Computed values

1. Cd2HgSeTe2 in P3m1, #156, substitutional Mn on the Cd site (next to 1 Se and 3 Te), 1 of 8 replaced: hybrid DFT (HSE06) theoretical widest gap near the Fermi level 0.317 eV, theoretical gap between filled and empty levels 0.317 eV, net spin moment of the cell 4.999 μB, largest spin moment on one atom 4.454 μB
2. Sb4Te5Se in P1, neutral Sb vacancy (site 3 of 4), 30-atom cell: DFT (LDA) theoretical widest gap near the Fermi level 0.271 eV, theoretical gap between filled and empty levels 0.000 eV
3. Ga4TeSeS2 in P3m1, #156, neutral Te-on-S antisite defect (site 1 of 2), periodic cell with 32 atoms: HSE06@PBE theoretical widest gap near the Fermi level 1.182 eV, theoretical gap between filled and empty levels 1.182 eV
4. TiSiC2 in P1, #1: revPBE theoretical widest gap near the Fermi level 0.685 eV, theoretical gap between filled and empty levels 0.685 eV
5. GeSi5N8 in Pm: HSE06@PBE theoretical widest gap near the Fermi level 5.455 eV, theoretical gap between filled and empty levels 5.455 eV
6. stishovite (silica) in P42/mnm, #136: hybrid DFT (HSE06) theoretical widest gap near the Fermi level 7.649 eV, theoretical gap between filled and empty levels 7.649 eV [lab value: optical gap = 8.75 eV (single crystal, 290 K, optical absorption threshold)]
7. NaLiTa2O6 in R3, #146: DFT-PBE theoretical widest gap near the Fermi level 3.414 eV, theoretical gap between filled and empty levels 3.414 eV
8. AlCl3, sheet: DFT (r2SCAN) theoretical widest gap near the Fermi level 6.364 eV, theoretical gap between filled and empty levels 6.364 eV
9. sinoite (disilicon dinitride oxide), neutral Si vacancy, periodic cell with 30 atoms: HSE06@PBE theoretical widest gap near the Fermi level 4.089 eV, theoretical gap between filled and empty levels 1.261 eV, net spin moment of the cell 4 μB, largest spin moment on one atom 0.365 μB
10. Se (selenium) in P3121, #152, S substitutional, 1 of 27 replaced: HSE06@PBE theoretical widest gap near the Fermi level 1.062 eV, theoretical gap between filled and empty levels 1.062 eV [lab value: undoped Se (hexagonal, P3121): band gap = 1.77 eV]
11. CsIO3 in R3m, N substituting for O, 1 in 27: DFT-PBEsol theoretical widest gap near the Fermi level 2.067 eV, theoretical gap between filled and empty levels 0.410 eV [lab value: undoped CsIO3 (R3m): band gap = 4.2 eV (powder)]
12. marcasite iron disulfide in Pnnm, #58: hybrid DFT (HSE06) theoretical widest gap near the Fermi level 2.216 eV, theoretical gap between filled and empty levels 2.216 eV
13. ordered ZnS0.5Se0.5 in P3m1, #156: DFT-PBEsol theoretical widest gap near the Fermi level 1.409 eV, theoretical gap between filled and empty levels 1.409 eV
14. In2PAs in P3m1, Si substituting for As (site 3 of 3), 8.33% Si: hybrid DFT (HSE06) (remark: doubtful) theoretical widest gap near the Fermi level 0.502 eV, net spin moment of the cell 0.000 μB, largest spin moment on one atom 0.000 μB
15. ordered Hf0.25Zr0.75O2 in Pmm2, #25, substitutional vanadium on the Zr site (site 2 of 2), 1 of 12 replaced: DFT (r2SCAN) theoretical widest gap near the Fermi level 1.816 eV, theoretical gap between filled and empty levels 0.970 eV
16. Ga2AlN3 in Cm, #8: RPBE theoretical widest gap near the Fermi level 2.539 eV, theoretical gap between filled and empty levels 2.539 eV [lab value: Ga2AlN3 (alloy, P63mc): band gap = 4.09 eV (film, photoluminescence peak)]
17. Ba2SnTiO6 in Fm-3m, #225: DFT (r2SCAN) theoretical widest gap near the Fermi level 3.156 eV, theoretical gap between filled and empty levels 3.156 eV
18. NiBr2 in R-3m: LDA (VWN) theoretical widest gap near the Fermi level 0.216 eV, theoretical gap between filled and empty levels 0.216 eV [lab value: band gap = 3.5 eV (single crystal, 100 K, photoconductivity)]
19. ordered Mg0.375Zn0.625Te in Pmm2, #25, substitutional Al on the Zn site (site 3 of 3), 1 of 10 replaced: DFT-PBE theoretical widest gap near the Fermi level 1.530 eV, theoretical gap between filled and empty levels 0.000 eV
20. MgGeO3 (magnesium metagermanate) in C2/m, #12: hybrid DFT (HSE06) theoretical widest gap near the Fermi level 4.718 eV, theoretical gap between filled and empty levels 4.718 eV [lab value: MgGeO3 (Pbca): optical gap = 5.68 eV (polycrystal, 295 K, diffuse reflectance)]
21. Hf2ZrTiO8 in Cmmm, #65, neutral Ti-on-Hf antisite defect, periodic cell with 24 atoms: DFT-PBEsol theoretical widest gap near the Fermi level 2.336 eV, theoretical gap between filled and empty levels 2.336 eV
22. rutile tin dioxide in P42/mnm, #136, neutral Sn vacancy, periodic cell with 24 atoms: DFT (r2SCAN) theoretical widest gap near the Fermi level 0.899 eV, theoretical gap between filled and empty levels 0.000 eV [lab value: undoped SnO2 (P42/mnm): band gap = 3.6 eV (bulk)]
23. ordered Mg0.25Zn0.75O in Amm2, #38: AM05 theoretical widest gap near the Fermi level 1.446 eV, theoretical gap between filled and empty levels 1.446 eV [lab value: Mg0.25Zn0.75O (alloy, wurtzite, P63mc): band gap = 3.8 eV (film, 300 K, optical absorption)]
24. ordered Ga0.75Al0.25P in Pmm2, #25: DFT (LDA) theoretical widest gap near the Fermi level 1.510 eV, theoretical gap between filled and empty levels 1.510 eV